Simulation summary

compound  symmetry  case  method  cell volume per atom [Å3/atom]  measured
cubic barium metatitanate  -  -  PET-MAD-S 1.6 (machine-learned potential)  12.7  volume 12.87 Å³/atom (diffraction)
CoNiZnSn intermetallic  P4mm  +2.4% biaxial strain in the (001) plane  DFT (PBE)  14.2  -
manganese vanadium oxide Mn4V2O9  P-3c1  -  PBE+U  11.2  -
cubic perovskite lead(II) zirconate  -  -  DFT (PBE)  14.7  PbZrO3 (Pbam): volume 14.25 Å³/atom (300 K, diffraction)
In2Al3NP4  Cm  +1% biaxial strain in the (010) plane  MACE-MPA-0 (machine-learned potential)  20.4  -
SnBr4  P21/c  at 4 GPa  rev-vdW-DF2  28.5  SnBr4 (P21/c) at ambient pressure: volume 38.96 Å³/atom (diffraction)
Ga6Al2NP7  Pm  +1.6% biaxial strain in the (100) plane  DFT (PBE)  20.0  -
Al3P2As  I-4m2  -  PET-OMat-S (machine-learned potential)  21.7  -
2H-aluminium nitride  -  +1% biaxial strain in the (0001) plane  r2SCAN+D3(BJ)  10.5  unstrained AlN (P63mc): volume 10.43 Å³/atom (diffraction)
In  Fm-3m  -  PET-MAD-S 1.6 (machine-learned potential)  26.0  In (I4/mmm): volume 26.14 Å³/atom (diffraction)
LiAu2Sb2  I4/mmm  at 0.5 GPa  r2SCAN meta-GGA  24.8  -
aluminum gallium oxide AlGaO3  R3c  -2% biaxial strain in the (11-20) plane  DFT (PBEsol)  8.9  -
ordered SrHf0.5Zr0.5O3  C2/m  -  DFT (PBEsol)  13.6  -
Hf2Ti2NbN5  Cm  -  DFT (PBEsol)  10.4  -
ordered GaP0.4As0.6  R3m  -  r2SCAN meta-GGA  21.7  -
GeSiCSn  Pmm2  -  DFT (PBEsol)  17.8  -
Na2PdAs2  Cmcm  -  DFT (PBE)  23.3  -
double perovskite LiSr2ReO6  Fm-3m  +3% uniaxial strain along [111]  r2SCAN meta-GGA  12.3  -
PtAu  P4/mmm  -  DFT-LDA  15.8  -
cadmium zinc selenide CdZn2Se3  Cm  Imm2 order  PET-MAD-S 1.6 (machine-learned potential)  24.6  -
Cd3S2Se  P3m1  +2% uniaxial strain along [0001]  DFT (PBEsol)  26.1  -
ordered CuTa0.5Nb0.5S3  Pmc21  -0.8% uniaxial strain along [010]  DFT (PBE)  20.2  -
NbSi7C8  Cm  -  DFT (PBEsol)  10.8  -
K2BiAsSnS6  P3  +2% biaxial strain in the (0001) plane  PET-OMat-S (machine-learned potential)  28.7  -
face-centered cubic platinum  -  at 3 GPa  GFN1-xTB (tight binding)  17.0  Pt (Fm-3m) at ambient pressure: volume 15.08 Å³/atom (diffraction)
half-Heusler YPdSb  F-43m  -  r2SCAN meta-GGA  23.7  -
tin titanium sulfide SnTi3S8  P-4  -  DFT (PBEsol)  24.7  -
zinc-blende boron antimonide  -  -  DFT (PBE)  18.3  -
α-moly disilicide  -  -  DFT (PBE)  13.6  volume 13.42 Å³/atom (diffraction)
ordered Ti0.5Zr0.5Te2  P2/m  -2.4% uniaxial strain along [010]  rev-vdW-DF2  27.8  -
Pd  Fm-3m  -  DFT (PBE)  15.4  volume 14.71 Å³/atom (diffraction)
Sn2CGe  R3m  -  revPBE  23.2  -